Within r²SCAN, the (100) surface of tetragonal Pb₂SSe (P4/nmm) (8.5 Å thick) is found to have a nearest-neighbor distance averaged over all atoms of 2.796 Å, a distance between the top and bottom atomic planes of the slab of 6.543 Å and a minimum interatomic distance of 2.746 Å.

Within PET-OMAD-S (machine-learned potential), rhombohedral Sn₂S₃Se (R3̄m) is found to have a polycrystalline shear modulus in the Voigt-Reuss-Hill approximation of 26.35 GPa, an E_VRH of 64.66 GPa, a second-order elastic constant C11 of 79.36 GPa, a second-order elastic constant C12 of 21.35 GPa, a second-order elastic constant C13 of 16.99 GPa and a second-order elastic constant C33 of 85.54 GPa.

A neutral As vacancy (site 1 of 2) in Al4SbAs3 (P-42m) (under +1.5% of biaxial strain in the (001) plane, 64-atom cell) was studied in PBEsol, where its average outward breathing displacement of the defect's nearest neighbours equals -0.301 Å and its maximum atomic displacement in the host lattice equals 0.433 Å.

Within revPBE, tetragonal CoFe₄ (I4/m) is found to have a near-Fermi-level density of states (DOS, window half-width ≈ 0.4 eV) of 0.604 states/eV per atom, an electron spin polarization in an energy window around EF of -15.41 % and a largest atomic spin magnetic moment of 2.543 Bohr magnetons.

Within MACE-MPA-0 (machine-learned potential), orthorhombic Ag₃AsS₄ (Pmn2₁) is found to have an average volume per atom of 23.4 Å³/atom. When it is measured, the volume is 22.33 Å³/atom (diffraction).

Within LDA, B_Si in Zn₂SiO₄ phase II (1 in every 4 substituted) is found to have a net μ_spin per cell of 1 Bohr magnetons and a largest atomic spin magnetic moment of 0.173 Bohr magnetons.

monoclinic ZnMgO₂ (Cm) was studied in HSE06@PBE, where its calculated band gap equals 3.73 eV. In the lab, ZnMgO2 (alloy, P63mc) shows a band gap of 4.5 eV (film).

Within PBE, a neutral Se vacancy (site 3 of 3) in La3CuGeSe7 (P63) (24-atom cell, from the pure elements) is found to have an energy of formation of 1.42 eV.

monoclinic SnPbI₄ (P2/m) was studied in HSE06@PBE, where its calculated band gap equals 2.47 eV.

A thin film exposing the (112̄0) face of Ga₂NAs (slab thickness of about 7 Å, indexed in the ordered cell, As atoms nearest the surface replaced with P) was studied in PBEsol, where its nearest-neighbor distance averaged over all atoms equals 2.019 Å, its thickness between the outermost atoms equals 6.348 Å and its distance from a substituted site to the nearest host atom in the film equals 2.280 Å.

rhombohedral BeGePAs (R3m) was studied in PET-OMat-S (machine-learned potential), where its E_form equals -0.15 eV per atom.

Within LDA+U, a two-dimensional crystal of orthorhombic CrSBr (Pmmn) (N = 2 layers) is found to have a net magnetization of 1.00 μB/atom.

Within PET-OMat-S+D3(BJ) (machine-learned potential), the (112̄0) surface of trigonal ZnHgO₂ (P3m1) (6.7 Å thick) is found to have a γ_surf of 0.57 J/m^2.

Cd_Al (12-fold site) in cubic Al₁₆Pt₇Ti₆ (Fm3̄m) (1 in every 16 substituted) was studied in PBE (remark: doubtful), where its ΔE_sub equals 1.76 eV.

monoclinic AlGa₅Sb₆ (Cm) was studied in PBE, where its average volume per atom equals 30.1 Å³/atom.

Within LDA, a sheet of TiSSe (P-3m1) (4 layers) is found to have an electron work function of 6.22 eV.